VTaF in Cm by PET-OMAD-S (machine-learned potential) → V/N 13.4 Å³/atom
GaInSe3 in P6_3/mmc by PET-MAD-S 1.6 (machine-learned potential) (remark: without LO-TO splitting) → maximum zone-center phonon frequency (no LO-TO splitting) 264 cm-1
BiSbTe2 in P3m1 by DFT (LDA) → V/N 32.1 Å³/atom
PbCsCl2Br perovskite in P4/mmm, -2% uniaxial strain along [100] by revPBE → average electron effective mass 0.22 m₀
Co3Nb3C in Fd-3m by DFT-PBE → V/N 13.1 Å³/atom
InCdScO4 in R3m, +2.4% biaxial strain in the (0001) plane by DFT-PBEsol → computed bandgap energy 1.22 eV
Sn2CGe in P-4m2 by DFT-PBE → V/N 22.6 Å³/atom
NbHfNO3 in P2_1, -1% biaxial strain in the (001) plane by DFT (r2SCAN) → computed lowest direct bandgap 2.979 eV
W2Si3Ge in Amm2, +2.4% biaxial strain in the (001) plane by DFT (LDA) → mean density of states in a window of roughly ±0.2 eV centred on EF 0.123 states/eV per atom
VTaZrSc in Pmm2, +2.25% biaxial strain in the (001) plane, other dimensions held by DFT-PBEsol → mean density of states in a window of roughly ±0.2 eV centred on EF 1.143 states/eV per atom, average band velocity magnitude at EF 2.951 10⁵ m/s, ΔE vs. the undeformed cell 15.20 meV atom⁻¹, mean in-plane stress σ∥ (positive = tensile) 5.709 GPa
CrAsO4 in Cmcm by SevenNet-0 (machine-learned potential) (remark: not the ground state) → lowest Γ-point phonon frequency excluding acoustic modes (imaginary reported as negative) 125.8 cm-1
GaInTe2 in I222 by PBE0@PBE (remark: doubtful: the step to a band edge, which was taken from another method's bands, may not hold here) → computed lowest direct bandgap 1.101 eV
TiCrCN in R3m, -3% biaxial strain in the (0001) plane by DFT (LDA) → mean density of states in a window of roughly ±0.2 eV centred on EF 0.656 states/eV per atom, average band velocity magnitude at EF 2.399 10⁵ m/s
MoNbTe4, 2D form, +1% biaxial strain in its plane by DFT-PBEsol → electron work function 5.09 eV
MoAl2 in Fm-3m by EAM (force field) (remark: without LO-TO splitting) → maximum zone-center phonon frequency (no LO-TO splitting) 178 cm-1
AlNaTe2 in I4/mcm, +1.5% uniaxial strain along [100] by PBE+D4 → ΔE vs. the undeformed cell 0.046 meV atom⁻¹, uniaxial stress σ (positive in tension) 0.054 GPa
InNi2Sb in Pmn2_1, -4.5% uniaxial strain along [001] by RPBE → mean density of states in a window of roughly ±0.2 eV centred on EF 0.552 states/eV per atom, ΔE vs. the undeformed cell 4.751 meV atom⁻¹, uniaxial stress σ (positive in tension) -1.491 GPa
TiCoF6 in Fm-3m, on the lattice of CoZrF6 by DFT-PBEsol (remark: doubtful: the run may have ended in a false, metastable or unconverged electronic or spin state) → mean density of states in a window of roughly ±0.2 eV centred on EF 0.917 states/eV per atom
delafossite CuInO2 in R-3m, -3% uniaxial strain along [0001] by DFT (r2SCAN) → V/N 13.7 Å³/atom [experimental value: unstrained CuInO2 (R-3m): volume = 13.60 Å³/atom (diffraction)]
Cu2La in P6/mmm by r2SCAN+D4 → V/N 20.3 Å³/atom [experimental value: volume = 20.81 Å³/atom (diffraction)]
MoP in P-6m2, +1.12% shear strain between [1-100] and [11-20] by AM05 → mean density of states in a window of roughly ±0.2 eV centred on EF 0.377 states/eV per atom, average band velocity magnitude at EF 6.416 10⁵ m/s, ΔE vs. the undeformed cell 0.649 meV atom⁻¹, shearing stress (τ) 1.317 GPa
MnP-type PtSi by DFT (LDA) → V/N 14.8 Å³/atom [experimental value: volume = 14.79 Å³/atom (diffraction)]
HfSi3C4 in P3m1 by RPBE → average electron effective mass 0.43 m₀
Si2VMo2N5 in R3m by DFT-PBE → mean density of states in a window of roughly ±0.2 eV centred on EF 0.440 states/eV per atom